DFT-LDA run on magnesium cadmium mercury telluride MgCd2HgTe4 [P-42m, tetragonal], at 1 GPa finished: calculated energy band gap = 0.79 eV
HSE run on Cs2HfBr5I [I4mm, tetragonal], +2% uniaxial strain along [110], other dimensions held finished: calculated energy band gap = 3.80 eV
HSE run on zirconium nickel boride ZrNiB4 [Cmmm, orthorhombic] finished: calculated energy band gap = 0.00 eV
HSE run on KTe [Pbam], -2.4% biaxial strain in the (001) plane, other dimensions held finished: calculated energy band gap = 1.54 eV
HSE run on MoPt2-type VPt2, -2.25% biaxial strain in the (010) plane finished: calculated energy band gap = 0.00 eV
HSE run on zinc monoxide (ZnO) [F-43m, cubic] finished: calculated energy band gap = 2.35 eV [experiment: band gap 3.27 eV (zinc blende)]
HSE run on MgSc2SeSTe2 [P1], on the lattice of MgIn2SeSTe2 finished: calculated energy band gap = 2.12 eV
HSE run on Ga2BN2P [Imm2, orthorhombic] finished: calculated energy band gap = 2.20 eV
HSE run on CuInSiS4 [I-4, tetragonal], +1% biaxial strain in the (001) plane finished: calculated energy band gap = 2.67 eV
HSE run on intermetallic InScCu2 [Immm, orthorhombic] finished: calculated energy band gap = 0.00 eV
HSE run on tin(IV) oxide (SnO2) [P21/c, monoclinic] finished: calculated energy band gap = 2.65 eV [experiment: SnO2 (tetragonal, P42/mnm): band gap 3.6 eV]
HSE run on MgIn2SeS3 [P1] finished: calculated energy band gap = 2.73 eV
HSE run on cadmium mercury telluride Cd4HgTe5 [Imm2, orthorhombic] finished: calculated energy band gap = 1.15 eV [experiment: Cd4HgTe5 (alloy, F-43m): band gap 1.05 eV (300 K, optical transmission)]
HSE run on MgCdSSe [Pmm2], -0.8% biaxial strain in the (010) plane finished: calculated energy band gap = 2.61 eV
BLYP run on cobalt distannide (CoSn2) [I4/mcm, tetragonal] finished: calculated energy band gap = 0.00 eV
GGA-PBEsol run on Al2Ga2N3As [P3m1, trigonal] finished: calculated energy band gap = 0.00 eV